{"formula": "Sr2GaSbO6", "sg": "I4/m, no. 87", "xc": "HSE", "volume [Å³ per atom]": 12.2}
{"formula": "ilmenite LiNbO3", "xc": "HSE", "volume [Å³ per atom]": 11.2, "expt.": "volume 11.26 Å³/atom (diffraction)"}
{"formula": "Tb(SH)S", "sg": "P2_1/m, no. 11", "xc": "r²SCAN+rVV10", "volume [Å³ per atom]": 19.0}
{"formula": "MgNiIr", "sg": "Imma, no. 74", "xc": "r²SCAN", "volume [Å³ per atom]": 14.4}
{"formula": "ZrMo3N4", "sg": "Pm-3m", "xc": "GGA-PBEsol", "volume [Å³ per atom]": 10.3}
{"formula": "Pr4Ni3C5", "sg": "C2/m", "xc": "r²SCAN", "volume [Å³ per atom]": 16.4}
{"formula": "Sr2W2N5", "sg": "C2/m, no. 12", "xc": "r²SCAN", "volume [Å³ per atom]": 15.6}
{"formula": "Tl4Si5O12", "sg": "C2/c, no. 15", "xc": "r²SCAN", "volume [Å³ per atom]": 16.9, "expt.": "volume 16.57 Å³/atom (293 K, diffraction)"}
{"formula": "Li2Ni3F8", "sg": "P4_332, no. 212", "xc": "r²SCAN+U", "volume [Å³ per atom]": 11.2}
{"formula": "Bi2WO6", "sg": "C2/m", "xc": "HSE", "volume [Å³ per atom]": 13.8, "expt.": "volume 14.40 Å³/atom (diffraction)"}
{"formula": "Y2Ni", "sg": "C2/m, no. 12", "xc": "r²SCAN", "volume [Å³ per atom]": 24.6}
{"formula": "Zr3SnN", "sg": "Pm-3m, no. 221", "xc": "r²SCAN", "volume [Å³ per atom]": 18.4}
{"formula": "Ba3NF3", "sg": "P21/m", "xc": "r²SCAN", "volume [Å³ per atom]": 22.8}
{"formula": "Ag2CdGeS4", "sg": "I-4, no. 82", "xc": "r²SCAN", "volume [Å³ per atom]": 23.1}
{"formula": "Y2CSe", "sg": "R-3m", "xc": "rev-vdW-DF2", "volume [Å³ per atom]": 19.9}
{"formula": "YZrNi2", "sg": "Amm2, no. 38", "xc": "r²SCAN", "volume [Å³ per atom]": 18.1}
{"formula": "melilite-type Ba2MgGe2O7", "xc": "HSE", "volume [Å³ per atom]": 16.3}
{"formula": "SrMn2F6", "sg": "P-31m, no. 162", "xc": "r²SCAN+U", "volume [Å³ per atom]": 15.3}
{"formula": "Ge3Si", "sg": "P-4m2, no. 115", "xc": "r²SCANh", "volume [Å³ per atom]": 21.9}
{"formula": "HfCuGa", "sg": "P63/mmc", "xc": "r²SCAN", "volume [Å³ per atom]": 15.9}
{"formula": "Zr2As3Se", "sg": "P4mm, no. 99", "xc": "GGA-PBEsol", "volume [Å³ per atom]": 18.9}
{"formula": "Y2BeAlBO7", "sg": "P2_1, no. 4", "xc": "r²SCAN", "volume [Å³ per atom]": 10.5}
{"formula": "MgBeTe2", "sg": "I-42d, no. 122", "xc": "r²SCAN+rVV10", "volume [Å³ per atom]": 27.4}
{"formula": "Rb3O", "sg": "P6_3/mcm, no. 193", "xc": "r²SCAN", "volume [Å³ per atom]": 55.8}
{"formula": "AlVSe2O8", "sg": "P2_1/c, no. 14", "xc": "r²SCAN+U+rVV10", "volume [Å³ per atom]": 12.3}
{"formula": "epsilon-Ti2N", "sg": "P42/mnm", "xc": "r²SCAN", "volume [Å³ per atom]": 12.3, "expt.": "volume 12.37 Å³/atom (diffraction)"}
{"formula": "LiTaO2", "sg": "P6_3/mmc, no. 194", "xc": "r²SCAN+rVV10", "volume [Å³ per atom]": 9.4}
{"formula": "Zr2AgCd", "sg": "P4mm, no. 99", "xc": "r²SCAN", "volume [Å³ per atom]": 21.1}
{"formula": "AgZn2AlTe4", "sg": "I-42m, no. 121", "xc": "HSE", "volume [Å³ per atom]": 29.9}
{"formula": "Na2PdC2", "sg": "P-3m1", "xc": "HSE", "volume [Å³ per atom]": 18.2}
{"formula": "Zr4RhSi", "sg": "Cmmm, no. 65", "xc": "r²SCAN", "volume [Å³ per atom]": 19.6}
{"formula": "Dy3Cu3Sb4", "sg": "I-43d, no. 220", "xc": "HSE", "volume [Å³ per atom]": 21.7}